Task: estimate the DFT (PBE) result for WC-type hafnium monosulfide.
Answer: volume 17 Å3/atom

Task: estimate the AM05 result for Cu2GaScO4 [P-3m1, #164].
Answer: volume 12 Å3/atom

Task: estimate the r2SCAN meta-GGA result for LaGa2 [P6/mmm, #191] (-0.75% equibiaxial strain in (0001)).
Answer: volume 24 Å3/atom
In the lab, unstrained LaGa2 (P6/mmm) shows a volume of 23.72 Å³/atom (293 K, diffraction).

Q: What does GFN1-xTB (tight binding) give for delta′-dititanium nitride [I4_1/amd, #141]?
A: The volume is 12 Å3/atom.
Measurements on it find a volume of 12.58 Å³/atom (diffraction).